First-principles data

HgN2 in C2/m, at 1 GPa / HSE06 / calculated band gap 0.00 eV
ordered Sn0.6Ge0.4 in Cm, +3.6% shear, axes [100] and [010] / revTPSS / calculated band gap 0.00 eV
ZnCu2RuSc4 in R-3m, using the Sc4RuPd2Zn cell parameters / HSE06 / calculated band gap 0.00 eV
Nb2TaP3 in Immm, under 3 GPa pressure / PBEsol / calculated band gap 0.00 eV
Li2RbAsCl6 in R-3 / DD-RSH-CAM / calculated band gap 5.89 eV
Ca2AsI in P3m1, +3.38% shear strain between [0001] and [1-100] / GW (G0W0 from PBE) / calculated band gap 2.94 eV
Ga4Ni5Mn in P4/mmm, under 10 GPa pressure / PBEsol+DMFT / calculated band gap 0.00 eV
HgAuCsTe2 in Cmme / mBJ / calculated band gap 1.23 eV
rutile SnO2 / GW (G0W0 from PBE) / calculated band gap 2.44 eV [measured: band gap = 3.6 eV (300 K, optical)]
Sn2PbBaO6 in Amm2 / GLLB-SC / calculated band gap 2.77 eV
AgZnPS2O2 in C2 / SG4 / calculated band gap 1.94 eV
Cu4Se3 in I41/amd / MS-B86bl / calculated band gap 0.00 eV
BiZnCaSb in I4/mmm, using the SrZnBiSb cell parameters / LDA / calculated band gap 0.00 eV
Os3W in Pmmn / PBEsol / calculated band gap 0.00 eV
Cd2Pb3Sn3S8 in Pmm2, +1.5% uniaxial strain along [100], other dimensions held / r²SCAN0 / calculated band gap 0.95 eV
TlCuBrI in P3m1 / r2SCAN / calculated band gap 0.85 eV
NiCo8 in I4/mmm / HSE12s (remark: doubtful: it relaxed to a cell whose proportions differ from the given one's by over 8%) / calculated band gap 0.00 eV
Zr2B3 in Cmcm, +2% uniaxial strain along [001], other dimensions held / HISS / calculated band gap 0.00 eV
PdPt2IrSi4 in Pm, -2.4% axial strain in the [001] direction / PBEsol / calculated band gap 0.00 eV
In6ScCa in P4/mmm / HSE06 / calculated band gap 0.00 eV
Cd3SnSeTe3 in Amm2 / HSE06 / calculated band gap 0.55 eV
TaFeSr2O6 in P4/mmm, under biaxial strain of +1% in the (001) plane / r2SCAN / calculated band gap 0.00 eV [measured: TaFeSr2O6 (alloy, Pnma): band gap = 2.08 eV (nanostructure, diffuse reflectance)]
N in P63/mmc, +2% biaxial strain in the (0001) plane / r²SCAN+D3(BJ) / calculated band gap 7.44 eV [measured: N2 (Pa-3): optical gap = 8.5 eV (film, 6 K, VUV absorption)]
NbTaZn4O9 in P3c1 / TASK / calculated band gap 3.93 eV